| formula | symmetry | case | method | remark | computed band gap E_g [eV] | lab value |
|---|---|---|---|---|---|---|
| Ge2Si | P3m1 | ε_biax = -0.75% in the (0001) plane | PBEsol | - | 0.4 | - |
| Zr3Ti3Ge2As | P-62m | +1% biaxial strain in the (0001) plane | r2SCAN+D3(BJ) | - | 0.0 | - |
| TaWS2Se2 | P3m1 | - | HSE06+D3(BJ) | - | 0.0 | - |
| ZrW2S5Se | Cm | at 6 GPa | r2SCAN+rVV10 | - | 0.0 | - |
| niobium(III) nitride (NbN) | R3m | - | HSE06 | - | 0.0 | NbN (δ, cubic, Fm-3m): band gap = 0 eV (a metal, no gap) |
| La2SbS | C2/m | - | PBEsol | - | 0.0 | - |
| Co5Al4Ge | P4/mmm | - | r2SCAN+SOC | - | 0.0 | - |
| Al2InGaTe2SeS | Cm | - | LAK | - | 1.6 | - |
| MoMn2Al | Fm-3m | ε_biax = -4.5% in the (001) plane | PBEsol+SOC | doubtful | 0.0 | - |
| copper(I) chromite (CuCrO2) | Cmcm | uniaxial [100] strain of -3% | B3PW91 | doubtful: the step to a band edge, which was taken from another method's bands, may not hold here | 3.4 | unstrained CuCrO2 (R-3m): band gap = 3.2 eV |
| Na2KAt3 | P-3m1 | - | HSE06 | - | 3.5 | - |
| zinc monoxide (ZnO) | P3m1 | ε_biax = +1.2% in the (0001) plane | HSE06 | - | 2.4 | unstrained ZnO (phase not stated): band gap = 3.37 eV (bulk literature value) |
| GaPO4 | C2221 | - | r2SCAN+rVV10 | - | 5.3 | GaPO4 (P3121): band gap = 7.1 eV |
| Ti2SiGe3 | Cm | - | HSE06 | - | 0.0 | - |
| silicon(IV) selenide (SiSe2) | I4/mcm | - | MS1 | - | 2.2 | SiSe2 (phase not stated): band gap = 2.4 eV |
| Sc3Ir3Co3Al2In | Imm2 | - | vdW-DF3-opt1 | - | 0.0 | - |
| HfZr2S2Se4 | P3m1 | - | rev-vdW-DF2 | - | 0.2 | - |
| Cd3ZnSe2Te2 | R3m | - | PBEsol0 | - | 1.7 | - |
| AuCuGaAl | Cmme | - | HSE06 | - | 0.0 | - |
| Na2ThP2 | P-3m1 | - | DD-r2SCANH | - | 2.3 | - |
| cubic nitrogen(IV) oxide | - | - | LDA | - | 2.7 | - |
| SrOsRuO6 | P312 | - | TASK | - | 0.0 | - |
| BaCaZnAs2 | Cmc2_1 | - | Hartree-Fock | - | 6.3 | - |
| CaPN | P2_1/m | - | HSE06 | - | 0.0 | - |